Calculated properties

Compound, Symmetry, System, measured, Functional, Remark, Result
As1 C2 V4 Zn1, #187, +0.75% strain applied along the [11-20] axis, -, r2SCAN+D3(BJ)-ATM, -, volume 11.8 Å³ per atom
Ga1 Na1 Se2, #72, -, -, r2SCAN+D3(BJ), -, electron band mass 0.35 m0
Li1 Ni8, #139, -, -, HISS, doubtful, volume 12.2 Å³ per atom
Al4 Cd1 P4 Te1, #160, -, -, HSE06 hybrid DFT, -, volume 22.7 Å³ per atom
Cd2 Cu1 O6 Sn3, #99, -, -, r2SCAN meta-GGA, -, DOS near E_F (about ±0.4 eV) 0.147 states/eV per atom
In1 Ni3, #221, +3% [001]/[110] shear strain, -, DFT-LDA, -, net magnetization 0.00 μB/atom
Ga2 N7 Sc3 Y2, #160, -, -, HSE06 hybrid DFT, -, calculated lowest direct band-gap energy E_dir 2.095 eV
Ir2Si, Fm-3m, -, -, MACE-MPA-0 (machine-learned potential), -, wavenumber of the lowest-lying optical phonon at the Brillouin zone centre (negative if imaginary) 139.7 cm-1
Ag1 La1 Zn2, #225, -, -, PBEsol+SOC, -, stiffness matrix element C44 16.88 GPa; ν_H 0.388; polycrystalline longitudinal elastic wave velocity v_l 3.532 km/s; polycrystalline transverse sound velocity 1.513 km/s; elastic-constant Debye temperature T_D 187.9 K
Bi5As4Te, Immm, at 2 GPa, -, r2SCAN meta-GGA, -, first-shell Te bond distance (max.) 3.249 Å; volume strain ε_V -3.074 %
In1 Ir1 Li2, #139, -, In1 Ir1 Li2 (Fm-3m): volume 17.01 Å³/atom (diffraction), r2SCAN meta-GGA, -, volume 15.1 Å³ per atom
Ba2 P3 Pd3, #71, -, -, vdW-DF-C09, doubtful: it includes the strain energy of another functional's geometry, formation energy -0.96 eV per atom
Pd5 Zn3, #65, "biaxial ε_∥ = +1.5%, (010) plane", -, r2SCAN meta-GGA, -, DOS near E_F (about ±0.2 eV) 0.332 states/eV per atom; total energy per atom referenced to zero strain 3.740 meV per atom; mean in-plane normal stress in the tension-positive convention 2.703 GPa
CuGaOTe, P4/nmm, -, -, HSE06 hybrid DFT, doubtful: it includes the strain energy of another functional's geometry, formation energy -0.60 eV per atom
Ni4 Sb1 Sn1, #99, -, -, r2SCAN meta-GGA, -, wavenumber of the lowest-lying optical phonon at the Brillouin zone centre (negative if imaginary) 96.78 cm-1
Au1 In1 Pd2, #123, -, -, r2SCAN meta-GGA, -, a-axis lattice constant 4.136 Å; lattice parameter c 3.884 Å; ρ 13.11 g/cm3; average distance from each atom to its closest neighbor 2.837 Å